VNbTi2O8 [No. 35], under uniaxial strain of +3.6% in the [010] direction | PBE | net magnetic moment 0.17 μB per atom
Fe2PtNi5 [Pmmm] | PBEsol | density of states within about 0.2 eV of the Fermi level 0.811 states/eV per atom | spin polarisation near the Fermi level -58.16 % | largest spin moment on one atom 2.899 μB
Li4Fe5Sb3O16 [P1] | PBE+U | formation energy -1.92 eV per atom
Al2PAs [No. 8], under uniaxial strain of -0.5% in the [100] direction | PBEsol | volume 21.6 Å³ per atom
BaCuTeF [P4/nmm] | PBEsol (remark: doubtful) | static dielectric constant 13.9
GaYSc2As4 [No. 47], pressure: 5 GPa | rSCAN | density of states within about 0.2 eV of the Fermi level 0.142 states/eV per atom
Ge2Si [No. 12], +1% (001) biaxial strain | GW (G0W0@PBEsol) | computed smallest direct gap 1.446 eV
trigonal Te [P3121] | PBE+D3(BJ) | volume 32.0 Å³ per atom [observed: volume 33.99 Å³/atom (diffraction)]
MoSTe [R3m] | optB88-vdW | formation energy -0.58 eV per atom
Hf2Se3Te [P-3m1], P3m1 order with 12% unlike pairs | rev-vdW-DF2 (remark: doubtful: it includes the strain energy of another functional's geometry) | energy relative to the P3m1 order with 25% unlike pairs 1.376 meV/atom
InPS4 [No. 82], pressure: 4 GPa | HSE06@PBE | computed band gap 3.24 eV [observed: InPS4 (I-4) at ambient pressure: band gap 3.44 eV]
Ti6TaVC4 [Cm] | r2SCAN | density of states within about 0.4 eV of the Fermi level 0.601 states/eV per atom
GaSc4N5 [No. 139], cell parameters taken from Sc4InN5 | PET-MAD-S 1.6+D3(BJ) (machine-learned potential) | lowest optical phonon at the zone centre (negative if imaginary) -88.51 cm⁻¹
TiZrN2 [No. 123] | PBEsol | formation energy -1.88 eV per atom
AlInCu2Se4 [No. 164], +2.25% [11-20] uniaxial strain, lateral dimensions fixed | PBE | mean electron effective mass 0.13 electron masses
HgCuAgI4 [No. 16] | PBE | bulk modulus 15 GPa